[DFT (r2SCAN)] orthorhombic PbRu2Th2 (Cmmm, orthorhombic): volume per atom = 24.0 Å³ per atom
[DFT (r2SCAN)] MnPd5Sn3 (P63/mcm): volume per atom = 17.0 Å³ per atom
[r2SCAN+rVV10] triclinic C15H11N3O6 (P-1, triclinic): volume per atom = 9.8 Å³ per atom
[DFT (r2SCAN)] Li2MnInS4 (P2/m): volume per atom = 17.6 Å³ per atom
[r2SCAN+rVV10] triclinic Bi3Ca (P-1, triclinic): volume per atom = 32.4 Å³ per atom
[r2SCAN+rVV10] Rb2AgScI6 (Fm-3m): volume per atom = 39.8 Å³ per atom
[r2SCAN+rVV10] Cs2PaNpS4 (P2/m): volume per atom = 29.4 Å³ per atom
[DFT (r2SCAN)] triclinic CuLi6B4O10 (P-1, triclinic): volume per atom = 9.4 Å³ per atom [expt.: CuLi6B4O10 (P1): volume = 9.40 Å³/atom (153 K, diffraction)]
[r2SCAN+rVV10] hexagonal magnesium telluride (MgTe) (P6_3/m, hexagonal): volume per atom = 40.0 Å³ per atom [expt.: MgTe (P63mc): volume = 33.00 Å³/atom (diffraction)]
[r2SCAN+U+rVV10] trigonal MnAgSbCl6 (P-31c, trigonal): volume per atom = 24.8 Å³ per atom
[r2SCAN+rVV10] Na3PaSn2Se6 (C2/m): volume per atom = 26.2 Å³ per atom
[r2SCAN+rVV10] rhombohedral silver cyanide (AgCN) (R3m, rhombohedral): volume per atom = 16.7 Å³ per atom
[DFT (r2SCAN)] orthorhombic Li2Mg2S3O12 (Pbcn, orthorhombic): volume per atom = 11.9 Å³ per atom [expt.: volume = 11.87 Å³/atom (diffraction)]
[DFT (r2SCAN)] tetragonal NpBiCeN2 (I4mm, tetragonal): volume per atom = 21.2 Å³ per atom
[r2SCAN+rVV10] monoclinic HgLiKSe2 (C2/m, monoclinic): volume per atom = 27.3 Å³ per atom
[DFT (r2SCAN)] MgRhIrZn (F-43m): volume per atom = 14.0 Å³ per atom
[DFT (r2SCAN)] Pd6SiBi2 (Immm): volume per atom = 18.8 Å³ per atom
[r2SCAN+rVV10] monoclinic NbPb2K3S6 (C2/m, monoclinic): volume per atom = 25.5 Å³ per atom
[DFT (r2SCAN)] orthorhombic Rh2CoTe2 (Ibam, orthorhombic): volume per atom = 17.3 Å³ per atom
[DFT (r2SCAN)] tetragonal Ru2CaBaSi2 (P4mm, tetragonal): volume per atom = 23.4 Å³ per atom
[DFT (r2SCAN)] orthorhombic Sb3O7F (Cmmm, orthorhombic): volume per atom = 11.9 Å³ per atom
[DFT (r2SCAN)] orthorhombic Ga2InAg5 (Immm, orthorhombic): volume per atom = 17.9 Å³ per atom
[DFT (r2SCAN)] trigonal SrTlIO6 (P312, trigonal): volume per atom = 15.3 Å³ per atom
[DFT (r2SCAN)] trigonal AgPtPd (P3m1, trigonal): volume per atom = 15.7 Å³ per atom
[DFT (r2SCAN)] triclinic Pu3CaCs2O12 (P-1, triclinic): volume per atom = 18.7 Å³ per atom
[r2SCAN+rVV10] monoclinic IrTl2KCl8 (P2/m, monoclinic): volume per atom = 26.9 Å³ per atom
[DFT (r2SCAN)] hexagonal platinum silicide (PtSi) (P6_3/mmc, hexagonal): volume per atom = 15.8 Å³ per atom [expt.: PtSi (Pnma): volume = 14.79 Å³/atom (diffraction)]
[DFT (r2SCAN)] tetragonal Ca4SiP (I4_1/amd, tetragonal): volume per atom = 28.3 Å³ per atom
[DFT (r2SCAN)] Sc4Ni3Al16 (P4/mmm): volume per atom = 16.3 Å³ per atom
[r2SCAN+rVV10] ScGeSe3 (Cmc21): volume per atom = 23.9 Å³ per atom
[DFT (r2SCAN)] tetragonal CuSrN (P4_2/mmc, tetragonal): volume per atom = 17.3 Å³ per atom [expt.: CuSrN (Pnma): volume = 17.92 Å³/atom (diffraction)]
[DFT (r2SCAN)] Li2Hg2TeO6 (C2/m): volume per atom = 13.3 Å³ per atom